Calculated properties

When zinc-blende MgTe (temperature: 300) is calculated with Boltzmann equation in r2SCAN, the mean phonon thermal conductivity at 300 K calculated with the r2SCAN functional is 18.08 W m⁻¹ K⁻¹, the lattice thermal conductivity along the least conductive direction at 300 K (BTE, r2SCAN) is 18.08 W m⁻¹ K⁻¹, the κ$_L$ anisotropy (max/min) at 300 K from the r²SCAN phonon BTE is 1.00, the mode-averaged phonon linewidth normalized by frequency at 300 K with the r2SCAN meta-GGA is 0.8 % and the ratio of coherence conductivity κ$_c$ to total lattice thermal conductivity κ$_L$ at 300 K (BTE with the r2SCAN functional) is 1.00 %.

We ran r2SCAN meta-GGA on Rh$_3$Cu (#139) and found that its shear modulus G is 112 GPa and its Young's modulus E is 291 GPa.

We ran r2SCAN, from the Fermi surface on Hf$_2$GeAs$_3$ (#115) and found that its average unscreened plasma frequency is 4.02 eV.

We ran r2SCAN meta-GGA on Mg$_2$MnF$_6$ (#136) and found that its bulk modulus is 102 GPa.

We ran DFT (PBEsol) on CsCl-type PdBe and found that its resistivity of a square wire of width 8 nm at 300 K is 24.2 micro-ohm cm.

When CuBe2GaS4 (I-42m) is calculated with HSE06 hybrid DFT, the net magnetic moment μ is 0.0 μ_B/atom.

We ran r2SCAN meta-GGA on the (201) surface of YMg4Pd (Pmma) and found that its WF is 3.4 eV.

We ran Meep, on r2SCAN+U with the gap of HSE06 on CuMnO$_2$ (#12) and found that its WGP extinction ratio at 248 nm is 24.4 dB and its TM transmittance of the wire-grid polarizer at 248 nm is 49 %.

We ran r2SCAN+rVV10 on Al$_2$Sn$_2$O$_7$ (#15) and found that its ρ$_{calc}$ is 4.77 g/cc, its E$_{compound}$ − E$_{competing}$ phases is 182 meV per atom and its crystal binding energy relative to isolated atoms is 5.54 eV atom⁻¹.

When Pd$_8$InTe$_2$ (#99) is calculated with r2SCAN meta-GGA, the bulk modulus is 142 GPa.

When Ta3Ru4Cu (Pmmm) is calculated with r2SCAN meta-GGA, the atomic volume is 15 Å3/atom.

When Zr$_2$InC MAX phase is calculated with isotropic Eliashberg theory in r2SCAN, the isotropic Eliashberg T$_c$ (r2SCAN, SOC-corrected where applicable) is 0.0 K.

When Sr$_2$Ni$_3$ (#64) is calculated with r2SCAN meta-GGA, the net magnetic moment μ is 0.0 μ_B/atom.

We ran r2SCAN meta-GGA on Sc$_7$Rh$_2$Se$_2$ (#44) and found that its bulk modulus is 89 GPa.

We ran r2SCAN+rVV10 on Cd$_3$SeS$_2$ (#43) and found that its ρ$_{calc}$ is 5.09 g/cc, its E$_{compound}$ − E$_{competing}$ phases is 5 meV per atom and its crystal binding energy relative to isolated atoms is 2.90 eV atom⁻¹.

We ran r2SCAN meta-GGA on MgAuSb (#216) and found that its atomic volume is 23 Å3/atom.

When CuHg$_2$Te$_3$ (#44) is calculated with r2SCAN+rVV10, the ρ$_{calc}$ is 7.63 g/cc, the E$_{compound}$ − E$_{competing}$ phases is 20 meV per atom, the crystal binding energy relative to isolated atoms is 2.28 eV atom⁻¹ and the total density of states (TDOS) at E$_F$ is 0.44 per eV per atom.

When SiSe (#53) is calculated with r2SCAN meta-GGA, the atomic volume is 28 Å3/atom.

When ilmenite-type CuVO3 (R-3) is calculated with HSE06 hybrid DFT, the calculated energy band gap is 1.7 eV.

When Ag$_2$CdSiTe$_2$Se$_2$ (#5) is calculated with r2SCAN+rVV10, the atomic volume is 28 Å3/atom.

As measured, LiVO3 (C2/c) has a density of 3.0005 g/cm³ (monoclinic). We ran r2SCAN+U on clinopyroxene-type LiVO$_3$ and found that its ρ$_{calc}$ is 3.03 g/cc and its E$_{compound}$ − E$_{competing}$ phases is -2 meV per atom.

We ran HSE06 hybrid DFT on thallium tin triiodide (Cmcm) and found that its calculated lowest direct bandgap is 2.33 eV, its calculated electronic band gap E$_g$ with SOC included is 1.91 eV, its ρ$_{calc}$ is 5.60 g/cc and its E$_{compound}$ − E$_{competing}$ phases is 3 meV per atom.

We ran HSE06 hybrid DFT on OsSbTe (#14) and found that its calculated energy band gap is 1.5 eV.

When SmTiO$_3$Cl (#12) is calculated with HSE06 hybrid DFT, the ε$_s$ is 30.

When Sc$_3$RhC$_4$ (#12) is calculated with r2SCAN meta-GGA, the net magnetic moment μ is 0.0 μ_B/atom.

As measured, MoSi2 (I4/mmm) has a volume of 13.42 Å³/atom (diffraction). We ran r2SCAN meta-GGA on alpha-MoSi$_2$ (#139) and found that its atomic volume is 13 Å3/atom.

When pyroxene-type BiGaO$_3$ is calculated with G0W0@r2SCAN, the G0W0 Fermi surface complexity factor for holes is 2.0, the minimum directional hole effective mass (G₀W₀) is 1.14 m_0, the G₀W₀ quasiparticle hole mass in the direction of largest mass is 1.59 m_0, the assured N$_v$*K* for holes from single-shot GW is 1.7 and the assured DOS mass m$_d$* for holes from G₀W₀ is 1.81 m_0.

We ran r2SCAN meta-GGA on TbCoSi$_3$ (#107) (remark: 4f moments left out) and found that its net magnetic moment μ is 0.0 μ_B/atom.

When AgGaTeS (Cc) is calculated with r2SCAN's bands fitted to HSE06's (with spin-orbit coupling), the E$_g$ used (HSE06+SOC) is 1.58 eV.

When Li$_5$InS$_4$ (#59) is calculated with r2SCAN+rVV10, the E$_f$ is -1.3 eV atom⁻¹.

We ran r2SCAN meta-GGA on Mo$_3$Ru (#223) and found that its shear modulus G is 117 GPa and its Young's modulus E is 309 GPa.

We ran phonons alone in r2SCAN, at 300 K on BaMg5Pd2 (Immm) and found that its conduction-electron mean free path at 300 K calculated with r2SCAN plus any correction for spin-orbit interaction is 10.5 nm and its phonon-limited electrical resistivity at 300 K (r2SCAN, including any spin-orbit correction) is 15.64 micro-ohm cm.